Compound; Space group; System; Functional; Result; experiment
trigonal Sr₂SCl₂; P3̄m1; -; r2SCAN+rVV10; "single-particle level of the hole polaron measured from the VBM 1.79 eV; STH binding energy 0.76 eV; activation energy for hole hopping 0.32 eV"; -
orthorhombic Sr₃O(CO₄); Pnma; -; DFT-r2SCAN; static relative permittivity ε_r screening a point charge 12.4; -
CsDy(SO4)2; P-3m1; -; DFT-r2SCAN; E_f -2.3 eV atom⁻¹; -
tetragonal SrNiSn₃; I4mm; (101)-oriented surface, no spin; DFT-PBE; surface energy γ 0.7 J/m^2; -
hexagonal Nb₂MoB₆; P6/mmm; -; DFT-r2SCAN; E_f -0.6 eV atom⁻¹; -
tetragonal Cs₂Cu₉Te₂Se₅; I4mm; -; DFT-r2SCAN; E_f -0.4 eV atom⁻¹; -
tetragonal Sc₂Co; I4/mcm; -; DFT-PBE; atomic volume 19 A^3/atom; volume 19.04 Å³/atom (diffraction)
tetragonal LiGaSnO₄; P4₁22; -; r2SCAN+rVV10, averaged at 300 K; direction-averaged hole mass 4.82 m_0; -
orthorhombic PbZrSi₂O₈; Pmma; -; DD-RSH-CAM; calculated electronic band gap from the dielectric-dependent range-separated hybrid DD-RSH-CAM 4.28 eV; -
monoclinic TlBiCl₆; C2/m; -; DFT-r2SCAN; ε_∞ (r2SCAN) 4.30; -
rhombohedral ordered Cs₀.₆Li₀.₄YO₂; R3m; -; DFT-r2SCAN; atomic volume 16 A^3/atom; -
LaTeCl; Pmmn; (001) surface; r2SCAN+rVV10; surface energy γ 0.1 J/m^2; -